Simulation summary

[DFT-r2SCAN] Th3Ni3Sb4 (I-43d), (110) surface, no spin: work function = 4.23 eV
[r²SCAN+D4] 2H-tantalum disulfide(0001): work function = 5.96 eV [measured: TaS2 (P63/mmc): work function = 5.6 eV]
[DFT-r2SCAN] theta-CuAl2 (I4/mcm), (211) surface: work function = 4.19 eV
[r²SCAN+U] trigonal Th2Al6La3CaO18(10-10) (P321): work function = 3.51 eV
[DFT-r2SCAN] NbGaSi (Cmcm), (111) surface: work function = 4.26 eV
[DFT-r2SCAN] hexagonal GaAg2(30-32) (P-62m): work function = 4.33 eV
[DFT-r2SCAN] Ti3IrO (Pnma), (010) surface: work function = 3.50 eV
[r²SCAN+rVV10] orthorhombic trivanadium pentoxide (V3O5) (Cmcm), (100) face: work function = 3.99 eV
[DFT-r2SCAN] tetragonal Cr2MnO6(201) (P42/mnm): work function = 6.54 eV
[DFT-r2SCAN] LiRhAl2 (Cmcm), (001) surface: work function = 3.66 eV
[DFT-r2SCAN] cubic TaRaO3(110) (Pm-3m): work function = 2.71 eV
[DFT-r2SCAN] Ti2CuAuSi2 (Pmn21), (120) surface: work function = 4.60 eV
[r²SCAN+rVV10] Ca3Sc8In3S16 (C2/m), (20-3) surface: work function = 3.43 eV
[DFT-r2SCAN] hexagonal GaIr3(11-20) (P63/mmc): work function = 4.89 eV
[DFT-r2SCAN] orthorhombic CoHfSi(101) (Pnma): work function = 3.62 eV
[DFT-r2SCAN] tetragonal MoZr4Ge3(411) (I4/mcm): work function = 3.74 eV
[DFT-r2SCAN] cubic Al2Ir(331) (Fm-3m): work function = 4.45 eV
[DFT-r2SCAN] CsCl-type PdLi(210) (Pm-3m): work function = 3.69 eV
[DFT-r2SCAN] Ti5CoSb2 (I4/mcm), (100) surface: work function = 4.01 eV
[DFT-r2SCAN] LaVC2 (Pnma), (101) surface: work function = 2.14 eV
[DFT-r2SCAN] Ta4GeC3 (P63/mmc), (10-12) surface: work function = 3.82 eV
[DFT-r2SCAN] tetragonal Pt4Si(111) (P4/nmm): work function = 5.22 eV
[DFT-r2SCAN] monoclinic V3Ge5As(201) (C2): work function = 4.38 eV
[DFT-PBEsol] hexagonal Os3Zr3BP2(10-10) (P-62m): work function = 3.88 eV